HSE06+D3 predicts that triclinic C6H6GaIO2 (space group No. 2) (remark: doubtful) has an orientationally averaged effective hole mass (harmonic average) of 4.170 mₑ.
DFT-PBEsol predicts that monoclinic cesium cadmium zinc germanide Cs4CdZnGe2 (space group No. 12) ((001) plane strained biaxially by +3%, remaining dimensions unchanged) has an orientationally averaged effective hole mass (harmonic average) of 0.553 mₑ, an E(ε) − E(0) of 6.160 meV atom⁻¹ and an average in-plane stress (tensile positive) of 0.827 GPa.
HSE06+D3(BJ) predicts that triclinic C12H12Cl4N2Pd (space group No. 2) (remark: doubtful) has an orientationally averaged effective hole mass (harmonic average) of 1.997 mₑ.
DFT-PBEsol gives orthorhombic strontium tantalum oxide Sr2Ta2O7 (space group No. 36) (remark: doubtful) an orientationally averaged effective hole mass (harmonic average) of 1.809 mₑ.
When unstrained CuMnO2 (triclinic low-temperature crednerite (C-1 setting), P-1) is measured, the ordered moment is 3.03 μB (for Mn, 4 K, neutron powder diffraction). DFT (r2SCAN) predicts that triclinic copper manganese oxide CuMnO2 (space group No. 2) (+1% strain applied along the [100] axis) has an orientationally averaged effective hole mass (harmonic average) of 2.202 mₑ, a maximum site-projected spin moment of 3.709 μ_B, an E(ε) − E(0) of 0.654 meV atom⁻¹ and a uniaxial normal stress (compression negative) of 2.118 GPa.
HSE06+D3 predicts that C6H6Ga2F2O4 (space group P-1) (remark: doubtful) has an orientationally averaged effective hole mass (harmonic average) of 1.872 mₑ.
LAK gives tetragonal sodium lithium molybdenum oxide NaLiMoO4 (space group No. 82) (remark: doubtful) an orientationally averaged effective hole mass (harmonic average) of 7.218 mₑ.
r2SCAN+D4 predicts that triclinic C6Al2Cl10N2S4 (space group No. 2) (+2% [001] uniaxial strain, lateral dimensions fixed) (remark: doubtful) has an orientationally averaged effective hole mass (harmonic average) of 3.283 mₑ.
DFT (r2SCAN) predicts that rhombohedral rubidium lead iodide RbPbI3 (space group No. 167) has an orientationally averaged effective hole mass (harmonic average) of 0.264 mₑ.
GLLB-SC predicts that monoclinic Cu4ScInAl2S4Se4 (space group No. 5) has an orientationally averaged effective hole mass (harmonic average) of 0.577 mₑ.
DFT-PBEsol gives cubic Li4HF3 (space group No. 221) (-0.75% strain applied along the [111] axis) an orientationally averaged effective hole mass (harmonic average) of 1.937 mₑ, an E(ε) − E(0) of 0.192 meV atom⁻¹ and a uniaxial normal stress (compression negative) of -0.992 GPa.
rev-vdW-DF2 predicts that monoclinic Se3Te2 (space group No. 9) ((001) plane strained biaxially by +3.6%, remaining dimensions unchanged) has an orientationally averaged effective hole mass (harmonic average) of 0.807 mₑ, an E(ε) − E(0) of 3.977 meV atom⁻¹ and an average in-plane stress (tensile positive) of 0.507 GPa.
SCAN gives monoclinic Ag2Al2S3Te (space group No. 5) (remark: doubtful) an orientationally averaged effective hole mass (harmonic average) of 1.402 mₑ.
MS-PBEl predicts that ZnAl2O4 (space group P-42m) (remark: doubtful) has an orientationally averaged effective hole mass (harmonic average) of 4.693 mₑ.
OFR2 gives monoclinic C8H10 (space group No. 14) (under 3 GPa pressure) (remark: doubtful) an orientationally averaged effective hole mass (harmonic average) of 4.028 mₑ.
DFT (r2SCAN) predicts that CuPt-ordered GaP0.5As0.5 (under 1.5 GPa pressure) has an orientationally averaged effective hole mass (harmonic average) of 0.182 mₑ.
r2SCAN-L gives rhombohedral sodium yttrium indium iodide NaYIn2I6 (space group No. 146) an orientationally averaged effective hole mass (harmonic average) of 1.869 mₑ.
r2SCAN+D3(BJ) predicts that tetragonal Li2Bi2ZrO4Se2 (space group No. 139) has an orientationally averaged effective hole mass (harmonic average) of 0.663 mₑ.
DFT (r2SCAN) predicts that rhombohedral Al4C3 (space group No. 166) ([1-100]–[11-20] shear strain: +2.4%) has an orientationally averaged effective hole mass (harmonic average) of 0.736 mₑ, an E(ε) − E(0) of 2.361 meV atom⁻¹ and a shear stress of 2.782 GPa.
hybrid DFT (HSE06) predicts that tetragonal sodium uranium fluoride Na2UF8 (space group No. 139) ((001) plane strained biaxially by +3.6%, remaining dimensions unchanged) (remark: doubtful) has an orientationally averaged effective hole mass (harmonic average) of 5.134 mₑ.
DFT (LDA) gives C2H12N12O4 (space group C2/c) (at 4 GPa) (remark: doubtful) an orientationally averaged effective hole mass (harmonic average) of 6.393 mₑ.
r2SCAN+rVV10 gives ScGe2SbTe5 (space group P3m1) (at 1 GPa) an orientationally averaged effective hole mass (harmonic average) of 0.086 mₑ.
DFT (r2SCAN) predicts that cristobalite-type GeO2 (space group No. 92) (+2.4% (100) biaxial strain) has an orientationally averaged effective hole mass (harmonic average) of 2.875 mₑ, an E(ε) − E(0) of 1.448 meV atom⁻¹ and an average in-plane stress (tensile positive) of 1.080 GPa.
DFT-PBEsol gives tetragonal KLaZrSnO6 (space group No. 113) an orientationally averaged effective hole mass (harmonic average) of 1.336 mₑ and an energy relative to the I-4 ordering of 5.145 meV atom⁻¹.
SCAN gives MnSe (space group P63mc) (remark: not the ground state) an orientationally averaged effective hole mass (harmonic average) of 0.238 mₑ and a maximum site-projected spin moment of 4.408 μ_B.
rVV10 gives monoclinic SiBr4 (space group No. 15) (under 8 GPa pressure) (remark: doubtful) an orientationally averaged effective hole mass (harmonic average) of 1.149 mₑ.
AM05 gives Tl3WO3F3 (space group R3) (at 2 GPa) an orientationally averaged effective hole mass (harmonic average) of 2.381 mₑ.
DFT-PBEsol gives rhombohedral indium tungsten oxide In6WO12 (space group No. 148) (+2.4% strain applied along the [0001] axis) an orientationally averaged effective hole mass (harmonic average) of 7.642 mₑ, an E(ε) − E(0) of 3.837 meV atom⁻¹ and a uniaxial normal stress (compression negative) of 4.244 GPa.
optB86b-vdW+U gives chalcopyrite CuAlSe2 an orientationally averaged effective hole mass (harmonic average) of 0.389 mₑ.
GLLB-SC gives RbAlP (space group C2/m) (-0.8% uniaxial strain along [010]) an orientationally averaged effective hole mass (harmonic average) of 0.589 mₑ.
r2SCAN+D3(BJ) gives MgSc2S4 (space group R-3m) (on the lattice of MgAl2S4) an orientationally averaged effective hole mass (harmonic average) of 1.012 mₑ.
revTPSS predicts that orthorhombic SnH3Cl (space group No. 36) has an orientationally averaged effective hole mass (harmonic average) of 1.774 mₑ.